When Hf2TiN2 (space group R-3m) is calculated with PBEsol+DMFT, the largest lasting moment of a d shell in the paramagnet is 0.023 μB, the largest instantaneous moment of a d shell is 1.406 μB and the mass enhancement of the quasiparticles is 1.051.

We ran PBEsol on F2 I1 Rb1 (space group P6<sub>3</sub>/mmc, hexagonal) (remark: without LO-TO splitting) and found that its highest zone-center phonon is 466 cm⁻¹.

When Ta2RuRh (space group Fm-3m) is calculated with r2SCAN, the volume is 16 Å³ per atom.

When Ir1 Ni1 Rh1 Zr1 (space group Pmmm, orthorhombic) is calculated with r2SCAN, the volume is 15 Å³ per atom.

When O1 Te2 Zn3 (space group Cmc2<sub>1</sub>, orthorhombic) is calculated with r2SCAN, the mean distance from Te to its 4 nearest neighbours is 2.659 Å.

We ran SevenNet-0 (machine-learned potential) on Bi1 O1 S2 Y1 (space group Ima2, orthorhombic) and found that its highest zone-centre vibration of the computed cell is 488.4 cm⁻¹.

When lead(II) oxide (space group Pnma, orthorhombic) (-2% equibiaxial strain in (100)) is calculated with r2SCAN+rVV10, the strain normal to the (100) plane is 1.542 %.

When titanium orthosilicate (space group F-43m, cubic) (+3% equibiaxial strain in (001)) is calculated with r2SCAN, the energy relative to the unstrained cell is 10.01 meV/atom and the mean in-plane stress, positive in tension is 2.689 GPa.

We ran PBEsol on Al1 Na1 Te2 (space group C2, monoclinic) and found that its volume is 45 Å³ per atom.

When Cl1 Lu1 O4 Sb2 (space group P4/mmm, tetragonal) is calculated with LC-ωPBE, the calculated smallest direct gap is 6.985 eV.

When Al1 Ga1 In3 N5 (space group R3m, rhombohedral) (+3% equibiaxial strain in (10-10)) is calculated with evGW0@r2SCAN, the calculated smallest direct gap is 0.553 eV.

We ran DD-r2SCANH on strontium aluminum tantalate (space group R-3, rhombohedral) and found that its calculated band gap is 6.3 eV.

We ran HSE06 on In2 Ir1 Mg4 Pd1 (space group P-6m2, hexagonal) and found that its density of states within about 0.2 eV of the Fermi level is 0.438 states/eV per atom.

We ran r2SCAN+rVV10 on B1 gallium nitride and found that its calculated band gap is 1.2 eV. Measurements on GaN (wurtzite, P63mc) find a band gap of 3.4 eV (optical).

When Al1 Cu1 Nb1 Rh1 (space group P4mm, tetragonal) is calculated with PBEsol, the resistivity times mean free path, ρλ (mean over directions) is 10.06 10⁻¹⁶ Ω m², the resistivity times mean free path, ρλ (in the basal plane) is 8.320 10⁻¹⁶ Ω m², the resistivity times mean free path, ρλ (along c) is 17.32 10⁻¹⁶ Ω m², the Poisson's ratio (Hill average) is 0.290, the longitudinal speed of sound in a polycrystal is 6.069 km/s and the transverse speed of sound in a polycrystal is 3.301 km/s.

When Cu2 Ir1 Zn1 (space group P4/mmm, tetragonal) is calculated with LDA, the density of states within about 0.2 eV of the Fermi level is 0.482 states/eV per atom and the mean Fermi velocity is 5.145 10⁵ m/s.